Calculated properties

BeF$_{2}$ (P4$_{1}$2$_{1}$2) by r²SCAN → high-frequency dielectric constant 1.80
NaPO3 (P21) by r²SCAN+rVV10 → volume 12.5 Å3/atom [measured: NaPO3 (P21/c): volume = 13.00 Å³/atom (diffraction)]
SrInN (P4/nmm) by r²SCAN+rVV10 → formation energy per atom -0.65 eV/atom
LiAu$_{2}$P (I4$_{1}$/amd) by r²SCAN, of the electrons alone, at long wavelengths → birefringence Δn 0.042, refr. index 3.195